formula & space group & system & functional & remark & computed energy gap [eV] & observed \\
\hline
4H-tin diselenide & - & biaxially strained by -3% in the (0001) plane & PBE+D3(BJ) & - & 0.17 & SnSe2 (P-3m1): band gap 1.0 eV (n-type) \\
InAl$_{2}$N$_{3}$ & Cc & biaxially strained by +1.5% in the (010) plane & PBE0@PBE & - & 3.79 & - \\
2H-WSSe & - & biaxially strained by +2% in the (0001) plane & LDA & - & 0.74 & WSSe (P3m1): optical gap 1.84 eV (film, 1 layer, photoluminescence band centre) \\
SiGe & C2/c & - & PBEsol & - & 0.43 & Si0.5Ge0.5 (alloy, amorphous): optical gap 1.45 eV (film, hydrogenated a-Si,Ge:H, about 50 at.% Ge, glow discharge, Tauc plot) \\
In2B3N5 & Fmm2 & - & HSE06@PBE & - & 2.98 & - \\
gallium selenide & - & two-dimensional (2D) nanosheet & PBE & - & 1.76 & - \\
B$_{2}$AsSb & P-4m2 & - & PBE0 & - & 2.12 & - \\
ordered ZrS$_{0.5}$Se$_{1.5}$ & P3m1 & - & B3LYP & - & 1.29 & - \\
palladium(II) selenide & P4$_{2}$/m & uniaxial strain ∥ [100]: +2% & PBE & - & 0.00 & unstrained PdSe (P42/m): band gap 0.2 eV (thermal gap) \\
HfPtS4 & P2/m & - & vdW-DF-C09 & - & 0.55 & - \\
SnGeSb4Te8 & - & sheet, -0.8% uniaxial strain in its plane, at right angles to a shortest lattice vector & HSE06 & - & 0.36 & - \\
PdAgCu$_{2}$ & P4/mmm & - & LDA & - & 0.00 & - \\
BaZnAsF & P4/nmm & - & LAK & - & 0.80 & - \\
CaCrCl5 & C2/c & spins alternating (001) planes & PBE & - & 1.20 & - \\
AlB$_{2}$P$_{2}$As & Imm2 & uniaxial strain ∥ [010]: -1% & HSE06@PBE & doubtful: the step to a band edge, which was taken from another method's bands, may not hold here & 0.99 & - \\
strontium titanate & R3m & - & HSE06 & - & 3.43 & SrTiO3 (perovskite): band gap 3.2 eV (n-type anode, band-gap light photon energy) \\
ordered In$_{0.625}$Ga$_{0.375}$Te & C2 & biaxially strained by +0.8% in the (100) plane & HSE06@PBE & doubtful: the k-points may have missed a band edge, or a crossing of bands & 0.59 & - \\
Li4PbSe2I2 & P4/mmm & +2.4% uniaxial strain along [100] & PBE & - & 0.74 & - \\
Ba$_{3}$SiSe & Pm-3m & - & HSE06 & - & 0.00 & - \\
Y$_{2}$C$_{2}$N$_{4}$O & C2/c & biaxially strained by +1% in the (001) plane & mBJ & - & 4.44 & - \\
Mg$_{2}$OsH$_{6}$ & Fm-3m & biaxially strained by +1.5% in the (111) plane & revPBE & - & 3.34 & - \\
ordered In$_{0.5}$Ga$_{1.5}$O$_{3}$ & R3 & +2.4% strain along [0001], no Poisson relaxation & HSE06@PBE & - & 3.21 & In0.5Ga1.5O3 (alloy): band gap 4.55 eV (PLD film) \\
β-indium monoselenide & - & biaxially strained by -3% in the (0001) plane & LDA (VWN) & - & 0.66 & unstrained InSe (P63/mmc): band gap 1.34 eV (12 K, photoluminescence) \\
SnGeSiO$_{6}$ & P2 & - & SCAN & - & 3.45 & - \\